Computed values

intermetallic Cu₃Sn [I4/mmm, No. 139] by DFT-HSE06 => computed energy gap 0.00 eV; vs measured: Cu3Sn (Cmcm): band gap = 0 eV (metallic, no gap)
CrCo [P4/mmm] by RPA@r²SCAN => formation energy 0.11 eV atom⁻¹
Ca3Fe2O5Br2 [I4/mmm], -4.5% biaxial strain in the (001) plane, other dimensions held by HSE06+D3(BJ) (remark: doubtful: the k-mesh, or the interpolation on it, may be too coarse) => net spin moment 0.81 μ_B/atom
Mg₂LuBiO₆ (magnesium lutetium bismuth oxide) [R3, No. 146] by MACE-MPA-0 (machine-learned potential) => B_0 133 GPa
urea phase IV (CH₄N₂O) by r²SCAN+D3(BJ) => computed energy gap 6.01 eV
intermetallic Pt₅Cu₃ [Cmmm, No. 65] by r²SCAN+rVV10 => average volume per atom 13.8 A^3/atom
intermetallic Cr₆IrRh [Pm3̄, No. 200], +1% biaxial strain in the (001) plane by DFT-PBEsol => computed energy gap 0.00 eV
intermetallic IrMn₈ [I4/mmm, No. 139] by DFT-PBEsol (remark: not the ground state; doubtful; without LO-TO splitting) => maximum zone-center phonon frequency (no LO-TO splitting) 304 cm⁻¹
RbHgBr₃ (rubidium mercury bromide) [Pm3̄m, No. 221] by DFT-PBEsol => average volume per atom 33.7 A^3/atom
W₅Se₈ (tungsten selenide) [C2/m, No. 12] by DFT-PBEsol => formation energy -0.29 eV atom⁻¹
Ge2Bi2S5 [P-3m1], +2.4% biaxial strain in the (0001) plane, other dimensions held by DFT-HSE06 => photon energy at which the absorption coefficient reaches 10 μm⁻¹ 1.808 eV, R at 589 nm 48.40 %, refractive index at 589 nm 5.393, 589 nm extinction coefficient 0.970, refractive index at 193 nm 0.790, 193 nm extinction coefficient 1.886
intermetallic TaRh [Pmma, No. 51] by r²SCAN+SOC (remark: doubtful: it includes the strain energy of another functional's geometry) => formation energy -0.50 eV atom⁻¹